| Crystal | Symmetry | System | Theory | Remark | Result | observed |
|---|---|---|---|---|---|---|
| Ga6Co5Sr | P6/mmm, hexagonal | - | r2SCAN | - | D_calc 7.14 g/cm^3; ΔE vs. competing phases 210 meV atom⁻¹; cohesion energy 3.61 eV atom⁻¹; Fermi-level density of states 0.39 per eV per atom | - |
| Ga5Rh4Ru | C2/m, monoclinic | - | r2SCAN | - | magnetic moment per atom 0.00 Bohr magnetons per atom | - |
| WAuS2 | P6_3/mmc, hexagonal | - | PBE | - | D_calc 8.75 g/cm^3; ΔE vs. competing phases 209 meV atom⁻¹; cohesion energy 4.80 eV atom⁻¹; Fermi-level density of states 0.10 per eV per atom | - |
| AgSrAs | P6_3/mmc, hexagonal | - | PBE | - | D_calc 5.87 g/cm^3; ΔE vs. competing phases -75 meV atom⁻¹; cohesion energy 3.17 eV atom⁻¹; Fermi-level density of states 0.01 per eV per atom | - |
| Hg2CdAs2 | Fdd2 | - | the learned potential PET-MAD, at its own relaxed structure and not DFT's | - | equilibrium volume predicted by a machine-learned interatomic potential 30.38 Å³ per atom; E_f (MLIP energies, MLIP-relaxed geometries) -0.045 eV atom⁻¹; MLIP energy above competing phases (MLIP-relaxed structures) 37 meV atom⁻¹ | - |
| Hg8O5Br2 | P1, triclinic | - | r²SCAN+rVV10 | - | volume per atom 20.3 Å³ per atom | - |
| CsK2Bi | F-43m | - | r²SCAN+rVV10 | - | volume per atom 43.6 Å³ per atom | - |
| MgSm2Si2 | P4/mbm, tetragonal | - | r2SCAN | 4f moments left out | magnetic moment per atom 0.00 Bohr magnetons per atom | - |
| HfGa2Cl6 | P-31m, trigonal | - | HSE06 | - | calculated Eg (direct) 3.82 eV | - |
| RuMnSr2O6 | I4/mmm, tetragonal | - | r2SCAN | - | largest local moment 3.09 μB; saturation magnetization 0.00 T; magnitude of the spin polarization at the Fermi level 0.0 %; ferromagnetic stabilization energy relative to the lowest competing magnetic order -49 meV per magnetic atom | - |
| Rh8Fe | I4/mmm, tetragonal | - | r2SCAN | - | E_form -0.02 eV atom⁻¹ | - |
| U4BC3 | C2/m, monoclinic | temperature: 1600 | PET-OMat | - | maximum minus minimum axial CTE (300–1600 K, uMLIP MD) 2.7 10⁻⁶/K | - |
| Ti2O3 | I213 | - | r²SCAN+U+rVV10 | - | largest local moment 0.74 μB; saturation magnetization 0.43 T; ferromagnetic stabilization energy relative to the lowest competing magnetic order 6.5 meV per magnetic atom | - |
| NbCa2N3 | C2/m, monoclinic | - | PBE | - | D_calc 4.57 g/cm^3; cohesion energy 5.57 eV atom⁻¹ | - |
| cyclooctasulfur oxide (S8O) | Cm, monoclinic | - | r²SCAN+D4 | - | E_form -0.10 eV atom⁻¹ | - |
| GaSrGe2 | P-3m1, trigonal | - | r2SCAN | - | volume per atom 24.0 Å³ per atom | - |
| Au2LuAgF6 | P-1, triclinic | - | r2SCAN | - | calculated band-gap energy 1.51 eV | - |
| GaY3C | Pm-3m, cubic | - | r2SCAN | - | E_form -0.60 eV atom⁻¹ | - |
| indium trihydroxide (In(OH)3) | R3c, rhombohedral | - | HSE06 | - | calculated band-gap energy 4.70 eV | In(OH)3 (Im-3): band gap = 5.15 eV |
| SrLi2GeTe4 | I-42m, tetragonal | - | AFQMC on cohesion (with the RPA's size correction) | - | AFQMC cohesive energy 3.28 eV atom⁻¹; correlation share of E_coh 40 % | - |
| AlFeNi2 | Fm-3m, cubic | - | r2SCAN | - | D_calc 7.17 g/cm^3; ΔE vs. competing phases 47 meV atom⁻¹; cohesion energy 4.74 eV atom⁻¹; Fermi-level density of states 0.96 per eV per atom | - |
| Li3SbSe4 | P-43m, cubic | - | HSE06 with spin-orbit coupling | - | HSE06 conduction-band-edge Rashba constant 0.00 eV Å; valence-band-edge valley splitting calculated with HSE06 0.000 meV; HSE06+SOC band gap indirectness (E_dir − Eg) 0.02 eV | - |
| iron trichloride (FeCl3) | Cm, monoclinic | - | r2SCAN | - | E_form -1.05 eV atom⁻¹ | FeCl3 (R-3): formation enthalpy = -399.4 kJ/mol, or -1.035 eV/atom (298.15 K, quoted from published thermochemical data) |
| lanthanum monochloride (LaCl) | R-3m, rhombohedral | - | r2SCAN | - | volume per atom 34.5 Å³ per atom | - |
| FeNi2Cl7 | P1, triclinic | - | r²SCAN+rVV10 | - | E_form -1.11 eV atom⁻¹ | - |
| GaY3Si | Pmc2_1, orthorhombic | - | r2SCAN | - | D_calc 4.91 g/cm^3; ΔE vs. competing phases 22 meV atom⁻¹; cohesion energy 4.69 eV atom⁻¹; Fermi-level density of states 0.27 per eV per atom | - |
| lithium tetrathiophosphate (Li3PS4) | I-42m, tetragonal | - | r2SCAN | - | ε_elec from r2SCAN 3.92 | - |
| CaLiN | P4/nmm, tetragonal | - | r2SCAN | - | calculated Eg (direct) 1.73 eV | - |
| manganese orthoarsenate (Mn3(AsO4)2) | R-3m, rhombohedral | - | r²SCAN+U | - | E_form -1.78 eV atom⁻¹ | Mn3(AsO4)2 (phase not stated): formation enthalpy = -2366.3 kJ/mol (single crystal, 298.15 K) |
| Pt2YLi2As2 | R-3m, rhombohedral | - | r2SCAN | - | D_calc 8.50 g/cm^3; cohesion energy 4.48 eV atom⁻¹; Fermi-level density of states 0.269 per eV per atom | - |
| Mo3Li4Cs2O12 | P1, triclinic | - | r2SCAN | - | volume per atom 18.9 Å³ per atom | - |
| As3PTeS4 | P2_1/m, monoclinic | - | r²SCAN+D4 | - | calculated band-gap energy 1.89 eV | - |